Compound & Symmetry & Case & measured & Functional & Remark & Result \\
\hline
gallium telluride (Ga$_2$Te$_5$) & Cmc2$_1$, #36 & ε = +1.6% along [100], all other strain components zero & Ga2Te5 (I4/m): smallest direct gap 1.36 eV (film, optical absorption corrected for scattering) & GW (G₀W₀@r2SCAN) & - & calculated smallest direct gap 1.460 eV \\
manganese silicide (Mn$_3$Si) & P6$_3$/mmc, #194 & constrained to the Mn$_3$Ge lattice & unstrained Mn3Si (Fm-3m): band gap 0 eV (metallic, no gap) & HISS & - & calculated band gap 0.00 eV \\
LaNi2S4 & I41/a & spins alternating (110) planes & - & optB88-vdW & - & density of states within about 0.4 eV of the Fermi level 0.728 states/eV per atom; largest spin moment on one atom 0.007 μB \\
Mg$_2$LiCd$_3$Cu$_2$ intermetallic & C222, #21 & - & - & MS-B86bl & - & density of states within about 0.2 eV of the Fermi level 0.233 states/eV per atom \\
NiFe3O6 & Cmmm & - & - & AM05 & not the ground state & magnetic moment 0.65 μB per atom \\
Ca1 Cu1 O1 S1 & P4/nmm, #129 & - & - & PBEsol+D3(BJ) & - & volume 16.7 Å³ per atom \\
C$_6$H$_3$Cl$_2$NO$_2$ & P2$_1$/m, #11 & at 2 GPa & - & GW (G₀W₀@r2SCAN) & - & calculated smallest direct gap 4.912 eV \\
Al4CO4 & Cmc21 & - & volume 12.46 Å³/atom (diffraction) & HSE06 hybrid DFT & - & volume 12.4 Å³ per atom \\
tin tantalum niobium telluride (SnTaNbTe$_6$) & Cm, #8 & - & - & r2SCAN+rVV10 & - & mean distance from the Sn site to its 4 nearest neighbours 3.101 Å \\
As3 Ga5 N1 P1 & P1, #1 & Cm atomic arrangement with 37% mixed pairs & - & HSE06 hybrid DFT & - & energy relative to the Cm order with 42% unlike pairs 4.208 meV/atom \\
strontium manganese rhenium oxide (Sr$_2$MnReO$_6$) & Fm$\bar{3}$m, #225 & at 8 GPa & - & r2SCAN meta-GGA & doubtful & volume 11.6 Å³ per atom \\
Cs4Pd2Te3Se & Cmc21 & Cm order with 50% unlike pairs & - & HSE06 hybrid DFT & - & volume 37.2 Å³ per atom \\
Si2 Te1 & Cmcm, #63 & - & - & r2SCAN+rVV10 & - & density of states within about 0.2 eV of the Fermi level 0.088 states/eV per atom \\
tin titanium selenide (SnTiSe$_4$) & P$\bar{4}$2c, #112 & - & - & vdW-DF2 & - & reflectance at 589 nm 35.03 %; refractive index at 589 nm 3.502; extinction coefficient at 589 nm 1.138; refractive index at 193 nm 1.412; extinction coefficient at 193 nm 1.258 \\
Co3 O8 P1 & R$\bar{3}$m, #166 & at 20 GPa & - & DFT-LDA & - & magnetic moment 0.16 μB per atom \\
C5FeO5 & C2/c & -1.2% biaxial strain in the (100) plane & - & rVV10 & doubtful & hole mass (harmonic mean over directions) 5.821 m_e \\